DFT (r2SCAN) predicts that cubic AlGeNi in F4̄3m (+2.4% uniaxial deformation along [110]) has a calculated band gap of 0.00 eV.

EV93 predicts that InGa5As6 in P31m (+3% uniaxial strain along [11-20], other dimensions held) has a calculated band gap of 0.43 eV.

Measurements on ScNbO4 (monoclinic wolframite-type, P2/c) find a band gap of 4.8 eV (powder, UV-vis diffuse reflectance). hybrid DFT (HSE06) gives ScNbO4 in C2/c a calculated band gap of 4.93 eV.

hybrid DFT (HSE06) gives tetragonal GeS₄Tl₂Zn in I4̄2m a calculated band gap of 1.39 eV.